Calculated properties

Q: What does MACE-MPA-0 (machine-learned potential) give for Zn3CS [Pmmm] (remark: doubtful: it relaxed to a cell whose proportions differ from the given one's by over 8%; without LO-TO splitting)?
A: The top zone-centre optical mode is 595 cm⁻¹.

Task: estimate the r²SCAN+rVV10 result for ordered Si0.5Ge0.5 [Pmma].
Answer: calculated smallest valence-to-conduction band gap at the same k-point 0.761 eV

Q: What does SevenNet-0 (machine-learned potential) give for FeMn [P4/mmm]?
A: The ΔHf is 0.03 eV/atom.

Task: estimate the r2SCAN result for hexagonal molybdenum phosphide.
Answer: cell volume per atom 14.5 Å3/atom
As measured, it has a volume of 14.35 Å³/atom (diffraction).

Task: estimate the rev-vdW-DF2 result for TiMo2ReTe8 [P-6m2] (under an applied pressure of 2 GPa).
Answer: cell volume per atom 24.8 Å3/atom

Q: What does PBE give for ordered Mg0.5Zn0.5Te [P3m1] ((0001) biaxial strain, ε = -1%)?
A: The calculated smallest valence-to-conduction band gap at the same k-point is 1.268 eV.

Task: estimate the HSE06 result for ordered In0.5Sc0.5N [P3m1] (under an applied pressure of 3 GPa).
Answer: calculated Eg 2.61 eV

Q: What does revPBE+D3(BJ)+SOC give for AgAl [P-6m2] (-0.8% biaxial strain in the (0001) plane)?
A: The electronic DOS in a window of about ±0.2 eV centered on the Fermi energy is 0.221 states/eV per atom and the average Fermi velocity is 9.976 10⁵ m/s.